[r²SCAN] PbCdSn2Se4 (space group #10), ε_[100] = +1.5%, uniaxial: lattice constant a = 7.411 Å, lattice constant b = 4.221 Å, lattice constant c = 7.306 Å, density = 6.732 g/cm³, mean distance to the nearest neighbour = 2.964 Å, shortest distance from Sn to its first shell of neighbours = 2.960 Å
[r²SCAN] InAl3N4 (space group #156), ε_[0001] = +1%, uniaxial: lattice constant a = 3.196 Å, lattice constant c = 10.57 Å, density = 4.472 g/cm³, mean distance to the nearest neighbour = 1.916 Å, shortest distance from N to its first shell of neighbours = 1.873 Å, longest distance from N to its first shell of neighbours = 2.073 Å
[r²SCAN] Hf3PbO8 (space group #71), biaxially strained by -1% in the (001) plane: lattice constant a = 6.465 Å, lattice constant b = 6.805 Å, lattice constant c = 6.942 Å, density = 9.469 g/cm³, mean distance to the nearest neighbour = 2.083 Å, shortest distance from Hf to its first shell of neighbours = 2.074 Å
[r²SCAN] SnGe (space group P3m1), +1.5% biaxial strain in the (11-20) plane: lattice constant a = 4.362 Å, lattice constant c = 14.47 Å, density = 5.393 g/cm³, mean distance to the nearest neighbour = 2.624 Å, shortest distance from Ge to its first shell of neighbours = 2.502 Å, longest distance from Ge to its first shell of neighbours = 2.696 Å
[r²SCAN] CsLaIn2I6 (space group #146), biaxially strained by +1.6% in the (0001) plane: lattice constant a = 8.911 Å, lattice constant c = 22.70 Å, density = 4.030 g/cm³, mean distance to the nearest neighbour = 3.304 Å, shortest distance from I to its first shell of neighbours = 3.173 Å, longest distance from I to its first shell of neighbours = 3.811 Å
[HSE] open-framework Si (Si24) (space group #63), ε_[010] = +1.6%, uniaxial: lattice constant a = 3.819 Å, lattice constant b = 10.86 Å, lattice constant c = 12.64 Å, density = 2.135 g/cm³, mean distance to the nearest neighbour = 2.357 Å, shortest distance from Si to its first shell of neighbours = 2.355 Å [observed: Si (Cmcm): a = 3.818, b = 10.692, c = 12.637 Å (powder X-ray diffraction, on the paper's own axes); unstrained Si (Si24, Cmcm): density = 2.163 g/cm³]
[r²SCAN] Au3Cu5 (space group #65), biaxially strained by +2.4% in the (001) plane: lattice constant a = 7.654 Å, lattice constant b = 7.907 Å, lattice constant c = 3.694 Å, density = 13.50 g/cm³, mean distance to the nearest neighbour = 2.643 Å, shortest distance from Cu to its first shell of neighbours = 2.620 Å
[r²SCAN] Sr2AlO3H (space group I4mm): lattice constant a = 3.755 Å, lattice constant c = 12.84 Å, density = 4.611 g/cm³, mean distance to the nearest neighbour = 2.128 Å, shortest distance from H to its first shell of neighbours = 2.378 Å, longest distance from H to its first shell of neighbours = 2.817 Å